First-principles data

At the r2SCAN+D3(BJ) level, Sn3S4Se2 [Cm] shows a hole eff. mass (directional harmonic avg.) of 0.751 mₑ.

At the AM05 level, NiAs-type magnesia [P6₃/mmc, #194] shows a mean atomic volume of 10 Å³ per atom. Measurements on MgO (Fm-3m) find a volume of 9.34 Å³/atom (300 K, diffraction).

According to MN15-L, Na₂SrBr₄ [C2/m, #12] (remark: doubtful) has a hole eff. mass (directional harmonic avg.) of 2.691 mₑ.

According to DFT-r2SCAN, AgGaC₄N₄ [P4̄3m, #215] has a formation energy of 0.4 eV/atom.

At the HSE12 level, BiSbSeTe₂ [P2/m, #10] (-1.5% uniaxial strain along [010]) shows a theoretical lowest direct bandgap of 0.665 eV.

At the DFT-r2SCAN level, yttrium monoaluminate perovskite (+1.2% uniaxial strain along [100]) shows a mean atomic volume of 10 Å³ per atom. When unstrained YAlO3 (P63/mmc) is measured, the volume is 12.34 Å³/atom (diffraction).

At the DFT-PBEsol level, Ti₃Ag₄ [I4/mmm, #139] (remark: without LO-TO splitting) shows a highest Γ-point phonon frequency of 289 1/cm.

At the DFT-r2SCAN level, NiCu₂ [P3̄m1, #164] shows a formation energy of 0.0 eV/atom.

At the DFT-r2SCAN level, MgPbCdCuTe₄ [P2/m, #10] shows an average DOS within approximately ±0.2 eV of the Fermi level of 0.457 states/eV per atom.

At the DFT (LDA) level, ScInBiO₂ [I4mm, #107] (-1.2% biaxial strain in the (001) plane) shows an average DOS within approximately ±0.2 eV of the Fermi level of 0.227 states/eV per atom.

At the OFR2 level, Hf₄Ta₂Nb₂Si₃Ge [C2, #5] (remark: doubtful: it includes the strain energy of another functional's geometry) shows a formation energy of -0.7 eV/atom.

According to DFT-HSE06, ZrNi2P2 [I4/mmm] has a mean atomic volume of 13 Å³ per atom.